Calculations on tetragonal LaRh2Te2 (I4/mmm) with r²SCAN yield a formation energy of -0.78 eV/atom.
With HSE, we obtain for Ba9Hf7O21(OH)4 (P1) a volume of 14.1 Å³/atom.
With r²SCAN, we obtain for tetragonal ScMg2Cu (P4/nmm) a calculated band gap of 0.00 eV.
With r2SCAN+rVV10, we obtain for hexagonal RbCoSn3 (P6_3/mmc) a shear modulus of 8 GPa and a Young's modulus of 22 GPa.
With r²SCAN, we obtain for orthorhombic CsEuNb2O7 (Pmm2) a largest atomic moment of 6.15 μB, a magnetisation of 0.41 T, a size of the spin polarisation at Fermi level of 100 % and a lead of parallel spins over the best other order of 11 meV per magnetic atom.
With r²SCAN, we obtain for orthorhombic Ba5(BO3)3Cl (C222_1) a formation energy of -3.05 eV/atom.
Calculations on 4Hb-tantalum disulfide (P6_3/mmc) with r2SCAN+rVV10 yield a volume of 19.2 Å³/atom. In experiments on TaS2 (Fmm2), the volume is 35.06 Å³/atom (diffraction).
Calculations on BiBO3 (R-3c) with r2SCAN+D4 yield a volume of 12.9 Å³/atom. In experiments on BiBO3 (P21/c), the volume is 13.07 Å³/atom (diffraction).
With r²SCAN, we obtain for rhombohedral La2Pd3Cu14 (R-3m) a magnetic moment of 0.00 μB/atom.
Calculations on NaV3C2O2 (P63/mmc) with r²SCAN yield a formation energy of -1.41 eV/atom.
With PBE against the same structure, we obtain for orthorhombic calcium metatantalate (CaTa2O6) (Pmc2_1) (compare: structure) an energy in PBE above the lower structure in its try's report of 21 meV per atom.
With r²SCAN, we obtain for Ba2AgIrO6 (I4/m) a volume of 14.4 Å³/atom.
With r²SCAN, we obtain for orthorhombic LaIrAs2 (Pnma) a magnetic moment of 0.00 μB/atom.
Calculations on monoclinic TiMoF6 (P2_1/c) with r²SCAN yield a formation energy of -3.12 eV/atom.
With r2SCAN+rVV10, we obtain for rhombohedral GaCrO3 (R3c) a largest atomic moment of 2.44 μB, a magnetisation of 0.73 T and a lead of parallel spins over the best other order of 5 meV per magnetic atom.
Calculations on cubic RbLiHfF6 (F-43m) with r²SCAN yield a volume of 15.5 Å³/atom.
Calculations on monoclinic K2Ag4S3 (C2/m) with r²SCAN yield a density of 4.88 g/cm³, an energy above competing phases of -2 meV/atom and a cohesive energy of 3.06 eV/atom.
Calculations on tetragonal Ca2EuAlO5 (P4mm) with r²SCAN yield a formation energy of -3.21 eV/atom.
Calculations on Ti2MnSi2 (P4/mbm) with r²SCAN yield a density of 4.74 g/cm³, an energy above competing phases of 27 meV/atom, a cohesive energy of 5.08 eV/atom and a states at Fermi level of 0.49 per eV per atom.
Calculations on rhombohedral FeV(BO3)2 (R-3) with GGA-PBE yield a largest atomic moment of 3.67 μB, a magnetisation of 0.38 T and a size of the spin polarisation at Fermi level of 100 %.
Calculations on Ce2FeCo3 (R-3m) (no spin) with GGA-PBE yield a calculated band gap of 0.00 eV.
Calculations on NaSnAs (P63mc) with GGA-PBE yield a calculated least direct gap of 0.40 eV. In experiments on it, the smallest direct gap is 0.76 eV (powder, diffuse reflectance).
With r²SCAN, we obtain for monoclinic MgAu(CN)3 (C2/m) a volume of 16.3 Å³/atom.
With r²SCAN, we obtain for trigonal LaLu2Pt2 (P3m1) an energy above competing phases of 86 meV/atom and a states at Fermi level of 0.40 per eV per atom.